{"compound": "cubic SrF2", "space_group": "Fm-3m", "system": "-1.6% biaxial strain in the (001) plane", "method": "GGA-PBEsol", "ρ [g/cm3]": 4.436, "mean distance to the closest neighbouring atom [Å]": 2.481, "distance from strontium to the closest atom in its first coordination shell [Å]": 2.481, "maximum first-shell bond length around strontium [Å]": 2.481, "out-of-plane strain ε⊥ for the (001) orientation [%]": 1.247, "experimental value": "unstrained SrF2 (Fm-3m): density = 4.24 g/cm³ (theoretical full density)"}
{"compound": "AgAuSn2", "space_group": "P-3m1", "method": "GGA-PBEsol", "ρ [g/cm3]": 9.980, "mean distance to the closest neighbouring atom [Å]": 2.802, "length of lattice vector a [Å]": 4.328, "lattice constant c [Å]": 5.561, "avg. NN distance at the Au site (8 neighbors) [Å]": 2.813}
{"compound": "antiperovskite Sr3NSb", "method": "GGA-PBEsol", "ρ [g/cm3]": 4.903, "mean distance to the closest neighbouring atom [Å]": 2.778, "length of lattice vector a [Å]": 5.130, "avg. NN distance at the Sr site (2 neighbors) [Å]": 2.565, "experimental value": "a = 5.173 Å (cubic antiperovskite)"}
{"compound": "wurtzite BeS", "method": "GGA-PBEsol", "ρ [g/cm3]": 2.402, "mean distance to the closest neighbouring atom [Å]": 2.095, "length of lattice vector a [Å]": 3.414, "lattice constant c [Å]": 5.628, "avg. NN distance at the S site (4 neighbors) [Å]": 2.097, "experimental value": "BeS (cubic, F-43m): density = 2.36 g/cm³ (298 K)"}
{"compound": "HfNbC2", "space_group": "P4/mmm", "system": "1 + 1 superlattice", "method": "GGA-PBEsol", "ρ [g/cm3]": 10.60, "mean distance to the closest neighbouring atom [Å]": 2.254, "length of lattice vector a [Å]": 3.204, "lattice constant c [Å]": 4.507, "average distance between Hf and its 6 nearest neighbours [Å]": 2.261, "average distance between Nb and its 6 nearest neighbours [Å]": 2.261}
{"compound": "4H-Au", "space_group": "P6_3/mmc", "method": "GGA-PBEsol", "ρ [g/cm3]": 19.28, "mean distance to the closest neighbouring atom [Å]": 2.865, "length of lattice vector a [Å]": 2.865, "lattice constant c [Å]": 9.547, "avg. NN distance at the Au site (12 neighbors) [Å]": 2.884, "experimental value": "Au (fc cubic, Fm-3m): density = 19.3 g/cm³ (293 K)"}
{"compound": "dolomite-type CdMgC2O6", "method": "GGA-PBEsol", "ρ [g/cm3]": 4.139, "mean distance to the closest neighbouring atom [Å]": 1.474, "length of lattice vector a [Å]": 4.802, "lattice constant c [Å]": 15.47, "avg. NN distance at the Cd site (6 neighbors) [Å]": 2.315, "experimental value": "a = 4.779, c = 15.688 Å (295 K, powder XRD)"}
{"compound": "B2 WMo", "space_group": "Pm-3m", "method": "GGA-PBEsol", "ρ [g/cm3]": 14.99, "mean distance to the closest neighbouring atom [Å]": 2.720, "length of lattice vector a [Å]": 3.141, "avg. NN distance at the W site (8 neighbors) [Å]": 2.720}
{"compound": "calcite-type ZnCO3", "method": "GGA-PBEsol", "ρ [g/cm3]": 4.455, "mean distance to the closest neighbouring atom [Å]": 1.456, "length of lattice vector a [Å]": 4.665, "lattice constant c [Å]": 14.88, "avg. NN distance at the Zn site (6 neighbors) [Å]": 2.105, "experimental value": "density = 4.4343 g/cm³ (smithsonite, 299 K, X-ray), a = 4.66, c = 15.02 Å (smithsonite)"}
{"compound": "rock-salt NbC", "space_group": "Fm-3m", "system": "-0.75% uniaxial strain along [001]", "method": "GGA-PBEsol", "ρ [g/cm3]": 7.950, "mean distance to the closest neighbouring atom [Å]": 2.208, "distance from niobium to the closest atom in its first coordination shell [Å]": 2.208, "maximum first-shell bond length around niobium [Å]": 2.227, "average strain perpendicular to the loading direction [%]": 0.114, "experimental value": "unstrained NbC (cubic, Fm-3m): density = 7.82 g/cm³ (298 K)"}
{"compound": "W-Al compound WAl5", "space_group": "P6_322", "method": "GGA-PBEsol", "ρ [g/cm3]": 5.821, "mean distance to the closest neighbouring atom [Å]": 2.739, "length of lattice vector a [Å]": 4.876, "lattice constant c [Å]": 8.834, "avg. NN distance at the W site (12 neighbors) [Å]": 2.775, "experimental value": "WAl5 (δ, hexagonal, P63): density = 5.71 g/cm³ (X-ray)"}
{"compound": "rock-salt RbCl", "space_group": "Fm-3m", "method": "GGA-PBEsol", "ρ [g/cm3]": 2.863, "mean distance to the closest neighbouring atom [Å]": 3.273, "length of lattice vector a [Å]": 6.546, "avg. NN distance at the Rb site (6 neighbors) [Å]": 3.273, "experimental value": "density = 2.8 g/cm³ (halite type), a = 6.58 Å (rock-salt, 298 K)"}
{"compound": "spinel Mg2SiO4", "system": "-0.8% biaxial strain in the (001) plane", "method": "GGA-PBEsol", "ρ [g/cm3]": 3.584, "mean distance to the closest neighbouring atom [Å]": 1.777, "distance from oxygen to the closest atom in its first coordination shell [Å]": 1.669, "maximum first-shell bond length around oxygen [Å]": 1.669, "out-of-plane strain ε⊥ for the (001) orientation [%]": 0.556, "experimental value": "unstrained Mg2SiO4 (γ, ringwoodite, spinel, Fd-3m): density = 3.559 g/cm³ (298 K)"}
{"compound": "Cl2 I1 K1", "space_group": "R-3m", "method": "r²SCAN", "ρ [g/cm3]": 3.041, "mean distance to the closest neighbouring atom [Å]": 2.781, "length of lattice vector a [Å]": 5.940, "lattice constant c [Å]": 12.70, "avg. NN distance at the K site (8 neighbors) [Å]": 3.542}
{"compound": "YAg2Al", "space_group": "Fm-3m", "method": "GGA-PBEsol", "ρ [g/cm3]": 7.205, "mean distance to the closest neighbouring atom [Å]": 2.917, "length of lattice vector a [Å]": 6.736, "avg. NN distance at the Y site (8 neighbors) [Å]": 2.917}
{"compound": "B1 TiC", "system": "+1.6% biaxial strain in the (110) plane", "method": "GGA-PBEsol", "ρ [g/cm3]": 4.913, "mean distance to the closest neighbouring atom [Å]": 2.154, "distance from titanium to the closest atom in its first coordination shell [Å]": 2.154, "maximum first-shell bond length around titanium [Å]": 2.181, "out-of-plane strain ε⊥ for the (110) orientation [%]": -0.885, "experimental value": "unstrained TiC (cubic, Fm-3m): density = 4.92 g/cm³ (theoretical)"}
{"compound": "A15 Nb3Pb", "method": "r²SCAN", "ρ [g/cm3]": 10.54, "mean distance to the closest neighbouring atom [Å]": 2.754, "length of lattice vector a [Å]": 5.350, "average distance between Pb and its 12 nearest neighbours [Å]": 2.991, "experimental value": "a = 5.27 Å (Cr3Si type)"}
{"compound": "TiTa2C3 (titanium tantalum carbide)", "space_group": "P-3m1", "method": "r²SCAN", "ρ [g/cm3]": 11.37, "mean distance to the closest neighbouring atom [Å]": 2.209, "length of lattice vector a [Å]": 3.135, "lattice constant c [Å]": 7.649, "avg. NN distance at the Ti site (6 neighbors) [Å]": 2.200}
{"compound": "cubic CsGeBr3", "space_group": "Pm-3m", "method": "GGA-PBEsol", "ρ [g/cm3]": 4.533, "mean distance to the closest neighbouring atom [Å]": 2.958, "length of lattice vector a [Å]": 5.464, "avg. NN distance at the Ge site (6 neighbors) [Å]": 2.732}
{"compound": "Al2GaP2As", "space_group": "I-4m2", "method": "GGA-PBEsol", "ρ [g/cm3]": 3.412, "mean distance to the closest neighbouring atom [Å]": 2.384, "length of lattice vector a [Å]": 3.908, "lattice constant c [Å]": 16.60, "avg. NN distance at the Al site (4 neighbors) [Å]": 2.405}
{"compound": "Ru-Cu compound RuCu", "space_group": "P-6m2", "method": "GGA-PBEsol", "ρ [g/cm3]": 10.82, "mean distance to the closest neighbouring atom [Å]": 2.605, "length of lattice vector a [Å]": 2.605, "lattice constant c [Å]": 4.298, "avg. NN distance at the Ru site (12 neighbors) [Å]": 2.614}
{"compound": "YCdGe (yttrium cadmium germanide)", "space_group": "P6_3/mmc", "method": "r²SCAN", "ρ [g/cm3]": 6.839, "mean distance to the closest neighbouring atom [Å]": 2.826, "length of lattice vector a [Å]": 4.558, "lattice constant c [Å]": 7.395, "avg. NN distance at the Cd site (3 neighbors) [Å]": 2.631}
{"compound": "Mg6Bi3Sb (magnesium bismuth antimonide)", "space_group": "Cm", "method": "GGA-PBEsol", "ρ [g/cm3]": 5.484, "mean distance to the closest neighbouring atom [Å]": 2.920, "length of lattice vector a [Å]": 16.64, "b [Å]": 4.637, "lattice constant c [Å]": 8.000, "angle between the a and c axes of the conventional cell [deg]": 118.7}
{"compound": "hcp Na", "method": "GGA-PBEsol", "ρ [g/cm3]": 1.049, "mean distance to the closest neighbouring atom [Å]": 3.685, "length of lattice vector a [Å]": 3.685, "lattice constant c [Å]": 6.192, "avg. NN distance at the Na site (12 neighbors) [Å]": 3.720, "experimental value": "density = 1.009 g/cm³ (hcp, 5 K, X-ray), a = 3.767, c = 6.154 Å (α)"}
{"compound": "Li-Zr compound Li5Zr2", "space_group": "R-3m", "method": "GGA-PBEsol", "ρ [g/cm3]": 2.685, "mean distance to the closest neighbouring atom [Å]": 2.707, "length of lattice vector a [Å]": 4.790, "lattice constant c [Å]": 20.28, "avg. NN distance at the Zr site (14 neighbors) [Å]": 3.096}
{"compound": "C49 ZrSi2", "method": "GGA-PBEsol", "ρ [g/cm3]": 4.994, "mean distance to the closest neighbouring atom [Å]": 2.567, "length of lattice vector a [Å]": 3.676, "b [Å]": 14.58, "lattice constant c [Å]": 3.659, "avg. NN distance at the Zr site (10 neighbors) [Å]": 2.790, "experimental value": "density = 4880 kg/m³ (orthorhombic), a = 3.698, b = 14.761, c = 3.665 Å (X-ray powder diffraction, on the paper's own axes)"}
{"compound": "beta-CdIn2Se4", "space_group": "I-4", "method": "GGA-PBEsol", "ρ [g/cm3]": 5.533, "mean distance to the closest neighbouring atom [Å]": 2.610, "length of lattice vector a [Å]": 5.848, "lattice constant c [Å]": 11.55, "avg. NN distance at the In site (4 neighbors) [Å]": 2.606, "experimental value": "density = 5.54 g/cm³ (β), a = 5.81, c = 11.62 Å (β)"}
{"compound": "Lu-In compound LuIn3", "space_group": "Pm-3m", "method": "GGA-PBEsol", "ρ [g/cm3]": 9.314, "mean distance to the closest neighbouring atom [Å]": 3.199, "length of lattice vector a [Å]": 4.524, "avg. NN distance at the Lu site (12 neighbors) [Å]": 3.199, "experimental value": "a = 4.553 Å (diffraction)"}
{"compound": "zinc-blende SnC", "method": "GGA-PBEsol", "ρ [g/cm3]": 6.811, "mean distance to the closest neighbouring atom [Å]": 2.179, "length of lattice vector a [Å]": 5.033, "avg. NN distance at the Sn site (4 neighbors) [Å]": 2.179}
{"compound": "WMoCAl", "space_group": "P3m1", "method": "GGA-PBEsol", "ρ [g/cm3]": 10.25, "mean distance to the closest neighbouring atom [Å]": 2.307, "length of lattice vector a [Å]": 2.889, "lattice constant c [Å]": 7.147, "avg. NN distance at the Al site (6 neighbors) [Å]": 2.758}
{"compound": "SrCP2", "space_group": "R-3m", "method": "r²SCAN", "ρ [g/cm3]": 2.175, "mean distance to the closest neighbouring atom [Å]": 2.007, "length of lattice vector a [Å]": 4.889, "lattice constant c [Å]": 17.87, "average distance from the P site to the atoms in its nearest-neighbour shell [Å]": 1.634}
{"compound": "TaMo3N4 (tantalum molybdenum nitride)", "space_group": "P-6m2", "method": "GGA-PBEsol", "ρ [g/cm3]": 10.87, "mean distance to the closest neighbouring atom [Å]": 2.162, "length of lattice vector a [Å]": 2.857, "lattice constant c [Å]": 11.34, "avg. NN distance at the Ta site (6 neighbors) [Å]": 2.173}